DFT results

1. BaPbHf2O6 in P4/mmm, No. 123, -3% biaxial strain in (001), no Poisson relaxation: PBE0@PBE calculated lowest direct band-gap energy E_dir 5.587 eV
2. B6N5Sb in R32, No. 155: DFT (LDA) calculated bandgap 0.98 eV
3. ZrWO5 in Pm, +2% biaxial strain in the (001) plane, other dimensions held: DFT-PBEsol (remark: doubtful) electron effective mass m* 0.64 m_0
4. ZrTiSn2S8 in C2/m, No. 12: PET-OMAD-S (machine-learned potential) (remark: without LO-TO splitting) highest phonon wavenumber at q = 0 (without LO–TO splitting) 336 1/cm
5. SnSiC2 in P-4m2, +0.5% biaxial strain in the (100) plane: DFT-PBEsol length of lattice vector c 4.742 angstrom, D_calc 5.461 g/cm^3, mean NN distance 1.986 angstrom, minimum first-shell coordination distance d_min of Si 1.930 angstrom, largest Si–ligand distance in the first coordination shell 1.936 angstrom, lattice strain Δd/d_0 of the (100) planes -0.196 %
6. calcite-type scandium borate: DFT-PBE average volume per atom 10.3 A^3/atom; vs experiment: volume = 9.93 Å³/atom (diffraction)
7. NaVF5 in Pnma, No. 62: DFT (r2SCAN) total magnetic moment per atom 0.14 μB/atom
8. PdNiGeSi in Pm, No. 6, at p = 9 GPa: DFT-PBEsol calculated bandgap 0.00 eV
9. ordered CoSi0.5Ge0.5 in P4/mmm, No. 123, uniaxial strain ε = +2% along [110]: DFT (LDA) total magnetic moment per atom 0.20 μB/atom
10. ordered Zr0.5Ti0.5N in P4/mmm, No. 123, (100) in-plane biaxial strain of +1.5%: DFT-PBEsol average volume per atom 10.9 A^3/atom
11. AgGaTe2 (silver gallium telluride) in I4/mcm, No. 140: MACE-MPA-0 (machine-learned potential) average volume per atom 27.0 A^3/atom; vs experiment: AgGaTe2 (I-42d): volume = 29.51 Å³/atom (diffraction)
12. Zr3SiO8 in P-43m: DFT-PBEsol calculated lowest direct band-gap energy E_dir 3.976 eV
13. NiPt in R-3m, No. 166: MACE-MPA-0 (machine-learned potential) formation energy 0.00 eV per atom; vs experiment: NiPt (P4/mmm): formation enthalpy = -19 kJ/mol (298 K, calorimetry)
14. RbNaBi2F8 in P2/m: WC formation energy -2.73 eV per atom
15. L12 TaCo3 in Pm-3m, No. 221, (110) in-plane biaxial strain of +0.75%: EAM (force field) average volume per atom 12.4 A^3/atom; vs experiment: unstrained TaCo3 (Pm-3m): volume = 12.36 Å³/atom (diffraction)
16. ordered AlTe0.5S0.5 in Fmmm, No. 69, at p = 1 GPa: DFT (r2SCAN) DOS near E_F (about ±0.2 eV) 0.106 states/eV per atom
17. ordered Ti0.5Hf0.5O2 in Cmmm, No. 65: MACE-MPA-0+D3(BJ) (machine-learned potential) average volume per atom 11.5 A^3/atom
18. orthorhombic indium monosulfide: DFT-PBEsol Debye temperature Θ_D from the average sound velocity 227.5 K
19. NbWN2Br2 in P-6m2: DFT-PBEsol average volume per atom 15.1 A^3/atom
20. HfV in P-6m2: DFT-PBE average volume per atom 18.7 A^3/atom
21. NiAs-type MoN in P63/mmc: DFT-PBE formation energy -0.46 eV per atom; vs experiment: MoN (phase not stated): formation enthalpy = -70 kJ/mol, or -0.363 eV/atom
22. CsAgO in I4/mmm, No. 139: DFT-PBE (remark: without LO-TO splitting) highest phonon wavenumber at q = 0 (without LO–TO splitting) 464 1/cm
23. La2O2Se (lanthanum oxyselenide) in P-3m1, No. 164, (10-10) in-plane biaxial strain of +1%: DFT-PBEsol average volume per atom 20.3 A^3/atom; vs experiment: unstrained La2O2Se (P-3m1): volume = 20.44 Å³/atom (diffraction)
24. Li4InVO6 in Cm, -0.5% biaxial strain in the (001) plane: PET-OMat-S (machine-learned potential) average volume per atom 12.0 A^3/atom